PBEsol gives ZrTiS<sub>4</sub> in I-4m2 (-1% equibiaxial strain in (110)) a strain along the (110) plane normal of 0.797 %.
r2SCAN gives SnSi<sub>5</sub>Ge<sub>6</sub> in P3m1 (-3% equibiaxial strain in (0001)) a lattice parameter a of 3.853 Å, a c-axis length of 19.98 Å, a mass density of 4.493 g/cm3, a ⟨d<sub>NN</sub>⟩ of 2.387 Å, a minimum first-shell coordination distance d<sub>min</sub> of Sn of 2.511 Å and a d<sub>max</sub> from Sn to its first coordination shell of 2.626 Å.
RPBE predicts that TiTaNbC3 in I4mm (+1.6% biaxial strain in the (001) plane) has an average volume per atom of 11.4 A^3/atom.
PBE gives Lu<sub>3</sub>Fe<sub>6</sub>Ni<sub>2</sub>Ga in P6<sub>3</sub>/mmc a total magnetic moment per atom of 0.99 μB/atom.
r2SCAN predicts that Sn<sub>3</sub>Si<sub>5</sub> in P-43m has an isotropic Poisson ratio (VRH) of 0.228, a theoretical Vickers hardness (H<sub>v</sub>, empirical model) of 7.092 GPa, a polycrystalline P-wave velocity of 5.710 km/s, a transverse sound velocity v<sub>t</sub> of the polycrystalline aggregate of 3.389 km/s and a Θ<sub>D</sub> (elastic) of 381.1 K.
PBEsol gives NbV<sub>2</sub>MoS<sub>6</sub> in R3 (+0.5% equibiaxial strain in (0001)) a lattice parameter a of 5.682 Å, a c-axis length of 17.31 Å, a mass density of 4.973 g/cm3, a ⟨d<sub>NN</sub>⟩ of 2.358 Å, a minimum first-shell coordination distance d<sub>min</sub> of Nb of 2.411 Å and a d<sub>max</sub> from Nb to its first coordination shell of 2.470 Å.
PBE+U gives a sheet of CdZnBr4 a calculated electronic band gap of 3.49 eV.
MACE-MPA-0 (machine-learned potential) gives Fe<sub>3</sub>Co<sub>2</sub>Ni in P4/mmm (+1.8% shear deformation between [100] and [001]) an E<sub>strain</sub> of 1.569 meV atom⁻¹ and a σ<sub>shear</sub> of 2.383 GPa.
GFN1-xTB (tight binding) predicts that ZrSe3 in P21/m (+1.5% uniaxial strain along [100], other dimensions held) has an E<sub>strain</sub> of 1.402 meV atom⁻¹ and an axial stress under uniaxial loading (tensile positive) of 1.868 GPa.
r2SCAN predicts that Be4Se3S5 in P1 has a mass density of 3.127 g/cm3, a ⟨d<sub>NN</sub>⟩ of 2.136 Å, a lattice parameter a of 3.587 Å, a length of lattice vector b of 7.093 Å, a c-axis length of 9.410 Å and an average nearest-neighbor distance at the 8-coordinate Be site of 2.749 Å.
PBE predicts that cubic RuSe<sub>2</sub> has a calculated E<sub>g</sub>^dir of 0.578 eV.
PBE gives zinc-blende GaSb in F-43m (+1.5% biaxial strain in the (110) plane) an average volume per atom of 30.7 A^3/atom.
PET-OMat-S (machine-learned potential) predicts that Li<sub>2</sub>VNbSe<sub>6</sub> in P4/m (remark: without LO-TO splitting) has a maximum zone-center phonon frequency (no LO-TO splitting) of 223 cm⁻¹.
PW91 predicts that MgHg<sub>4</sub>S<sub>4</sub>Se in R3m has a formation energy of -0.56 eV/atom.
MACE-MPA-0 (machine-learned potential) predicts that Fe2CoCu in Pmmm has an average volume per atom of 11.7 A^3/atom.
AM05 predicts that YNbSi<sub>4</sub> in I4/mmm has an average DOS within approximately ±0.2 eV of the Fermi level of 0.571 states/eV per atom.
PET-OMat-S (machine-learned potential) predicts that Ag<sub>5</sub>CuSn<sub>2</sub> in Pm has a formation energy of 0.01 eV/atom.
PBE predicts that LaNaOS in P4/nmm has a lowest ω<sub>opt</sub>(Γ) (< 0 if imaginary) of 44.16 cm⁻¹, an ε<sub>∞</sub> (isotropic average) of 4.940, a long-wavelength index of refraction (isotropic average) of 2.223 and a Δn (n<sub>e</sub> − n<sub>o</sub>) of -0.125.
HSE06@PBE gives SnGeO4 in Cmmm (+2% biaxial strain in the (001) plane) a calculated E<sub>g</sub>^dir of 2.166 eV.
LDA gives FeNbS<sub>4</sub> in P2/m an average DOS within approximately ±0.2 eV of the Fermi level of 0.577 states/eV per atom, an electron spin polarization in an energy window around E<sub>F</sub> of -34.23 % and a max. atomic spin moment m<sub>s</sub> of 0.801 μ_B.
PBE predicts that CoNbSi<sub>2</sub> in Pmmm has a lowest ω<sub>opt</sub>(Γ) (< 0 if imaginary) of -150.7 cm⁻¹.
PBE predicts that K<sub>2</sub>Pb<sub>2</sub>CS in P3m1 has an average volume per atom of 29.3 A^3/atom.
PBE gives ThMn12-type Be<sub>12</sub>Ti (+2.25% equibiaxial strain in (100)) (remark: doubtful) an E<sub>strain</sub> of 8.840 meV atom⁻¹.
PBE predicts that FeCo2Pd in P4mm has a formation energy of 0.02 eV/atom.
WC predicts that FeCdO<sub>4</sub> in Imma (at p = 9 GPa) has a total magnetic moment per atom of 0.33 μB/atom.
HSE06@PBE gives a two-dimensional structure of HfZrS<sub>2</sub>Se<sub>2</sub> (both in-plane lattice constants changed by +3%) (remark: doubtful) an E<sub>vac</sub> − E<sub>CBM</sub> of 4.64 eV.
rev-vdW-DF2 predicts that Hf<sub>2</sub>ZrTiO<sub>8</sub> in C222 (+4.5% biaxial strain parallel to (001), zero out-of-plane strain) (remark: doubtful) has an average electron effective mass of 1.06 m0.
PBE predicts that VTaC<sub>2</sub> in P4/mmm has a formation energy of -0.51 eV/atom.
SCAN predicts that rutile GeO2 in P42/mnm (started as Pnnm) has a formation energy of -1.87 eV/atom. As measured, GeO2 (P42/mnm) has a formation enthalpy of -580.1 kJ/mol, or -2.004 eV/atom (298.15 K).
PBEsol predicts that FeRhPtAl in Pmmm (+1% axial strain in the [010] direction) has a lattice parameter a of 3.364 Å, a length of lattice vector b of 4.035 Å, a c-axis length of 3.990 Å, a mass density of 11.68 g/cm3, a ⟨d<sub>NN</sub>⟩ of 2.610 Å and a minimum first-shell coordination distance d<sub>min</sub> of Pt of 2.610 Å.
SevenNet-l3i5 (machine-learned potential) gives Pd<sub>3</sub>Ni<sub>3</sub>Mn<sub>2</sub>N<sub>2</sub> in P4mm (-0.8% axial strain in the [001] direction) an average volume per atom of 12.5 A^3/atom.
LDA gives CuGeO<sub>2</sub> in P4/nmm an average volume per atom of 12.5 A^3/atom.